Formula, Space group, Case, Functional, Remark, Result, measured
B5AlN4P2, R3, (0001) in-plane biaxial strain of +0.5%, DFT (PBEsol), -, electron band mass 0.82 m_0, -
Lu2IrCo, P4/mmm, external pressure of 10 GPa, LAK, -, DOS near E_F (about ±0.2 eV) 0.317 states/eV per atom; ⟨v_F⟩ 6.388 10⁵ m/s; spin polarization P close to the Fermi level 7.34 %; highest spin moment of any atom 1.341 μB, -
SrBiFeSnO6, R3, -, PBEsol+DMFT, not the ground state, long-time d-shell moment in the paramagnet (maximum over sites) 4.709 μB; largest instantaneous d-electron local moment 4.736 μB, -
C12H12Se4, C2/m, at 4.5 GPa, HISS+SOC, -, electron band mass 0.66 m_0, -
RbScTe2, R-3m, -, AM05, without LO-TO splitting, highest Γ-point phonon frequency 231 cm⁻¹, -
bismuth diselenide, P-1, external pressure of 2 GPa, rVV10, doubtful: the gap is so narrow that the bands may be inverted, reciprocal of the direction-averaged inverse hole effective mass 0.209 m_0, -
ScPt2Zn, Fm-3m, -, DFT-LDA, -, DOS near E_F (about ±0.2 eV) 0.537 states/eV per atom; ⟨v_F⟩ 6.530 10⁵ m/s, -
CaZn7O8, P3m1, -, MS0, -, reciprocal of the direction-averaged inverse hole effective mass 0.663 m_0, -
AuBSe2, I-42d, -, DFT (PBEsol), -, volume per atom 18.7 Å^3/atom, -
Mg2SnSiN4, Ama2, -, HSE06 hybrid DFT, -, energy per atom referenced to the I-42m atomic arrangement 40.97 meV/atom, -
Ba3La6CoRu2, P-31m, -, HSE06 hybrid DFT, -, DOS near E_F (about ±0.4 eV) 0.830 states/eV per atom, -
Ta5Ag3, C2/m, -, r2SCAN meta-GGA, -, DOS near E_F (about ±0.2 eV) 0.805 states/eV per atom, -
chrysene (C18H12), -, -, DFT-LDA, -, volume per atom 8.6 Å^3/atom, "volume = 9.49 Å³/atom (125 K, diffraction)"
hexasodium disilicate, P2/c, -, DFT (PBEsol), -, calculated electronic band gap 3.24 eV, -
KSrHfNbO6, F-43m, -, SCAN, -, enthalpy of formation -3.31 eV/atom, -
Ca2ReRh3, R-3m, -, DFT (PBEsol), -, calculated electronic band gap 0.00 eV, -